Simulation summary

| compound | symmetry | case | method | remark | result | experiment |
|---|---|---|---|---|---|---|
| KNiO2 | C2/m | - | r2SCAN+U | the magnetic order is undecided | net spin moment 0.25 μB/atom | - |
| PON | Fmm2 | - | r2SCAN+rVV10 | - | E_f -1.29 eV/atom | PON (alloy, I-42d): formation enthalpy = -371.7 kJ/mol (298 K, high-temperature solution calorimetry in sodium molybdate melt) |
| tau-V2Co21B6 | - | - | r2SCAN | - | E_f -0.17 eV/atom | - |
| IrGe2 | Fm-3m | - | r2SCAN | - | net spin moment 0.00 μB/atom | - |
| LiGaF4 | Cmmm | - | r2SCAN | - | cell volume per atom 10.4 Å3/atom | - |
| C15 HfCr2 | - | - | PBE | - | bulk modulus B0 191 GPa | - |
| Cs2NaTaS4 | Fddd | - | r2SCAN | - | net spin moment 0.00 μB/atom | - |
| Rb2AuSb | Cmcm | - | r2SCAN+rVV10 | - | E_f -0.58 eV/atom | - |
| K2LiOI | P4_2/mnm | - | the learned potential PET-MAD, at its own relaxed structure and not DFT's | - | equilibrium volume V0 from a machine-learned potential 27.19 Å3/atom; E_f (MLIP) -1.541 eV/atom; energy above competing phases from a machine-learned potential 152 meV atom⁻¹ | - |
| P3N3Br10 | Cm | - | r2SCAN+rVV10 | - | E_f -0.26 eV/atom | - |
| Y2Pt2Sn | P4/mbm | - | r2SCAN | - | E_f -1.21 eV/atom | - |
| NbVMoO8 | Cm | - | r2SCAN | - | calculated energy band gap 1.39 eV | - |
| Li2V8O5N5 | P-6m2 | - | r2SCAN | - | calculated energy band gap 0.00 eV | - |
| Rb3GdO3 | P2_13 | - | r2SCAN | - | cell volume per atom 21.7 Å3/atom | - |
| NaTlSi2O4(OH)4 | P1 | - | r2SCAN+rVV10 | - | cell volume per atom 9.3 Å3/atom | - |
| Sr3AsN | Pnma | - | HSEsol | - | calculated minimum direct energy gap 1.60 eV; density 4.58 g/cm^3; energy relative to the most stable decomposition products -87 meV atom⁻¹ | - |
| TlOsCl6 | F-43m | - | r2SCAN | - | E_f -0.82 eV/atom | - |
| AgF2 | Pbca | - | PBE | - | cell volume per atom 15.4 Å3/atom | volume = 13.59 Å³/atom (diffraction) |
| rock-salt YSb | Fm-3m | (100) surface | r2SCAN+rVV10 | - | electron work function 4.13 eV | - |
| Ca4Mn3O7 | R3 | - | r2SCAN+U | - | cell volume per atom 12.6 Å3/atom | - |
| Rb2Pb2S3 | C2/m | - | PBE | - | E_f -0.75 eV/atom | - |
| RbK3ZnO3 | P1 | - | HSE06 | - | calculated energy band gap 3.03 eV | - |
| α-potassium hydrogen difluoride | I4/mcm | - | diffusion Monte Carlo on cohesion (with LDA's fixed nodes) | - | DMC cohesive energy 3.67 eV/atom | - |
| chalcopyrite silver indium diselenide | - | - | r2SCAN+rVV10 | - | cell volume per atom 27.6 Å3/atom | volume = 27.00 Å³/atom (diffraction) |
| ScNiZn | Pnma | - | PBE | - | rigidity modulus 31.7 GPa | - |
| Ac2NiCrO6 | I4/m | - | r2SCAN+U | - | cell volume per atom 12.3 Å3/atom | - |
| SiTeS | I212121 | - | HSE06 | - | calculated minimum direct energy gap 1.95 eV | - |
| Ge2SiO6 | Fdd2 | - | PBE | - | E_f -1.98 eV/atom | - |
| Rb3Mg2HgBi3 | Pmmn | - | r2SCAN+rVV10 | - | rigidity modulus 12 GPa; Young's modulus of elasticity 30 GPa | - |
| HgIn2SiTe4 | I-42m | - | r2SCAN+rVV10 | - | cell volume per atom 30.6 Å3/atom | - |
| YZnSn2 | P4/nmm | - | r2SCAN | - | rigidity modulus 35 GPa; Young's modulus of elasticity 88 GPa | - |
| CrRuF7 | P2_1 | - | r2SCAN+U | - | net spin moment 0.00 μB/atom | - |